## potassium magnesium arsenide KMg$_4$As$_3$ (R$\bar{3}$m), in the KMg$_4$Sb$_3$ lattice
r2SCAN results
electron effective mass: 0.13 mₑ

## zinc tin antimonide ZnSnSb$_2$ (I$\bar{4}$2d), ε_[100] = +1.5%, uniaxial
HISS results
volume: 31.3 Å3/atom

## RuNiAu5Al (Pmm2)
r2SCAN results
reflectivity at 589 nm: 60.96 %
RI at 589 nm: 3.086
k at 589 nm: 3.863
k at 193 nm: 1.764

## strontium vanadium molybdenum oxide SrV$_2$MoO$_8$ (C2/m), -2.25% biaxial strain parallel to (010)
MACE-MPA-0 (machine-learned potential) results
volume: 15.5 Å3/atom

## Pt₂ScSi₂ (No. 139), on the lattice of TbPt2Si2
PBEsol results
average nearest-neighbor distance: 2.528 Å
mean bond length between the Sc site and its 16 nearest neighbours: 3.176 Å

## molybdenum rhenium tin sulfide Mo$_2$ReSnS$_8$ (Amm2)
rVV10 results
volume: 19.9 Å3/atom

## Al$_4$ZnAs$_4$S (R3m), -3.6% biaxial strain parallel to (0001)
MS2 results
hole eff. mass (directional harmonic avg.): 0.368 mₑ

## rhombohedral graphite (C) (R$\bar{3}$m), ε_[11$\bar{2}$0] = +1.5%, uniaxial
optB88-vdW results
volume: 8.9 Å3/atom
lab value: unstrained C (R-3m): volume 8.74 Å³/atom (diffraction)